{"compound": "B2 AlPd", "method": "rev-vdW-DF2", "density of states within about 0.4 eV of the Fermi energy [states/eV per atom]": 0.336}
{"compound": "Zn₄Ag₃MgBa₂", "space_group": "P-4m2", "system": "neutral silver-site vacancy (V_Ag) (4-fold site), 30-atom cell", "method": "SOGGA", "density of states within about 0.4 eV of the Fermi energy [states/eV per atom]": 0.582}
{"compound": "PdScSi", "system": "(11-20)-cut slab, about 11 Å thick (on the ordered crystal's own axes), with Au for the outermost Pd", "method": "r2SCAN", "density of states within about 0.2 eV of the Fermi energy [states/eV per atom]": 0.497}
{"compound": "SrBaLi₂Sb₂ (11-20)", "space_group": "P-3m1", "system": "4.8 Å film", "method": "r2SCAN+D3(BJ)-ATM", "theoretical minimum vertical band gap [eV]": 1.078}
{"compound": "Ni₃PtCr (010)", "space_group": "C2/m", "system": "7.2 Å film", "method": "HSE06", "theoretical bandgap energy [eV]": 0.0}
{"compound": "Tl₂CaI₄ (100)", "space_group": "C2/m", "system": "6.5 Å film", "method": "r2SCAN", "electron affinity (EA) [eV]": 3.0}
{"compound": "BiAuSr (110)", "space_group": "F-43m", "system": "12.5 Å film", "method": "HSEsol", "remark": "doubtful: this k-mesh is coarse for a metal", "ionization potential [eV]": 3.8}
{"compound": "GaInPSb", "space_group": "Cm", "method": "PBEsol", "mean atomic volume [A^3/atom]": 27}
{"compound": "Bi₂Sb₂S₃Te₃", "system": "2D sheet", "method": "PBEsol+D3(BJ)", "electron affinity (EA) [eV]": 4.9}
{"compound": "Ga₂Zr", "space_group": "Cmmm", "system": "hafnium atom occupying a zirconium lattice site (Hf_Zr), 25% Hf", "method": "LDA (VWN)", "remark": "doubtful: the k-mesh, or the interpolation on it, may be too coarse", "density of states within about 0.4 eV of the Fermi energy [states/eV per atom]": 0.354}
{"compound": "AgPt₂Sc₄ (10-11)", "space_group": "R-3m", "system": "7.9 Å film", "method": "r2SCAN", "vacuum work function [eV]": 3.1}
{"compound": "Mo₄S₅Se₂Te", "space_group": "Pm", "system": "2D sheet, 2 layers", "method": "SCAN+rVV10", "remark": "doubtful", "electron affinity (EA) [eV]": 3.7}
{"compound": "ZrAuIn", "space_group": "P63mc", "system": "(11-20) surface, 9.1 Å film", "method": "LDA", "density of states within about 0.2 eV of the Fermi energy [states/eV per atom]": 0.961}
{"compound": "NiPtHf₂Si₂ (11-20)", "space_group": "R3m", "system": "4.2 Å film", "method": "PBEsol", "ionization potential [eV]": 4.0}
{"compound": "ZnCd₅Se₅Te", "space_group": "P1", "system": "arsenic atom occupying a selenium lattice site (As_Se) (site 2 of 5), 1 in 10", "method": "HSE06", "theoretical largest spacing between adjacent energy levels near the Fermi level [eV]": 1.156, "theoretical HOMO-LUMO energy gap ΔEHL [eV]": 0.000}
{"compound": "MoW₂TaN₄ (11-20)", "space_group": "P-6m2", "system": "4.3 Å film", "method": "HSE06", "theoretical bandgap energy [eV]": 0.0}
{"compound": "Cu₈AuPd₅", "space_group": "Amm2", "method": "r2SCAN", "mean atomic volume [A^3/atom]": 13}
{"compound": "In₂TeMoO₈ (010)", "space_group": "Cmmm", "system": "10.4 Å film", "method": "HSE06", "remark": "doubtful: the cell's symmetry or starting geometry may have kept it from a lower structure", "theoretical minimum vertical band gap [eV]": 0.622}
{"compound": "ZrScSr₂O₆ (010)", "space_group": "P2₁/c", "system": "8.7 Å film", "method": "r2SCAN", "vacuum work function [eV]": 6.5}
{"compound": "delafossite CuYO₂", "space_group": "R-3m", "system": "hydrogen atom occupying an oxygen lattice site (H_O), 1 in 14", "method": "HSE06", "remark": "doubtful", "total magnetization of the cell [Bohr magnetons]": 0.250, "highest spin magnetic moment among all atomic sites [Bohr magnetons]": 0.016}
{"compound": "CdZnGe₂N₄", "space_group": "Pc", "method": "SevenNet-0 (machine-learned potential)", "mean atomic volume [A^3/atom]": 13}
{"compound": "AuHS", "space_group": "Aem2", "system": "2D sheet, 3 layers", "method": "HSE12", "theoretical minimum vertical band gap [eV]": 3.271}
{"compound": "Li3SmBi2", "space_group": "P-3m1", "method": "PBEsol", "mean atomic volume [A^3/atom]": 23, "experiment": "volume 22.88 Å³/atom (200 K, diffraction)"}
{"compound": "OsMgO₄ (010)", "space_group": "Cmmm", "system": "6.5 Å film", "method": "SevenNet-0+D3(BJ) (machine-learned potential)", "surface formation energy [J/m2]": 0.7}
{"compound": "InAl₃GaBP₆", "space_group": "Cm", "method": "HSE06", "ΔEf [eV atom⁻¹]": -0.4}
{"compound": "InAl₄GaP₃Sb₃", "space_group": "Pm", "method": "r2SCAN", "isotropic aggregate VP [km/s]": 5.375, "polycrystalline shear wave velocity [km/s]": 3.073, "Debye temperature from elastic wave velocities [K]": 345.9}
{"compound": "β-tellurium monoiodide", "method": "PET-MAD-S 1.6+D3(BJ) (machine-learned potential)", "mean atomic volume [A^3/atom]": 39, "experiment": "volume 37.97 Å³/atom (diffraction)"}
{"compound": "beryllium selenide (BeSe)", "space_group": "P4/nmm", "system": "phosphorus atom occupying a selenium lattice site (P_Se), 1 in 16", "method": "r2SCAN+D4", "theoretical largest spacing between adjacent energy levels near the Fermi level [eV]": 2.851, "theoretical HOMO-LUMO energy gap ΔEHL [eV]": 0.000, "experiment": "undoped BeSe (F-43m): band gap 4.0 eV"}
{"compound": "Ga₂Sc₆O", "space_group": "Fm-3m", "system": "neutral nitrogen interstitial (Nᵢ), 36-atom cell, from the pure elements", "method": "LDA", "remark": "doubtful: it includes the strain energy of another functional's geometry", "E_form [eV]": -5.8}
{"compound": "ZnCa₂SrN", "space_group": "Pmmm", "system": "sodium atom occupying a strontium lattice site (Na_Sr), 1 in 6", "method": "r2SCAN", "density of states within about 0.4 eV of the Fermi energy [states/eV per atom]": 0.637}
{"compound": "Zn₄Ba₂Si₃GeO₁₄", "space_group": "Pm", "method": "HSE06", "theoretical bandgap energy [eV]": 5.0}
{"compound": "Mo₄V (100)", "space_group": "C2/m", "system": "12.6 Å film", "method": "HISS", "remark": "doubtful: it includes the strain energy of another functional's geometry", "surface formation energy [J/m2]": 3.4}